DFT results

We ran an estimate of Ce³⁺'s light (r2SCAN+U ΔSCF and a learned potential's force constants) on orthorhombic Ca2ZrO4 (Pbam, orthorhombic) and found that its estimated Stokes shift of Ce³⁺ is 0.35 eV and its estimated width of each of Ce³⁺'s two emission bands at 300 K is 253 meV.

We ran an estimate of Ce³⁺'s light (r2SCAN+U ΔSCF and a learned potential's force constants) on paralstonite barium calcium carbonate and found that its estimated Stokes shift of Ce³⁺ is 0.33 eV and its estimated width of each of Ce³⁺'s two emission bands at 300 K is 229 meV.

When triclinic Sr8Ga16S31 (P1, triclinic) is calculated with an estimate of Ce³⁺'s light (PBEsol ΔSCF and a learned potential's force constants), the estimated Stokes shift of Ce³⁺ is 0.27 eV and the estimated width of each of Ce³⁺'s two emission bands at 300 K is 205 meV.

When monoclinic Ba6Y2Ga4O15 (P2/c, monoclinic) is calculated with an estimate of Ce³⁺'s light (r2SCAN+U ΔSCF and a learned potential's force constants), the estimated Stokes shift of Ce³⁺ is 0.39 eV and the estimated width of each of Ce³⁺'s two emission bands at 300 K is 256 meV.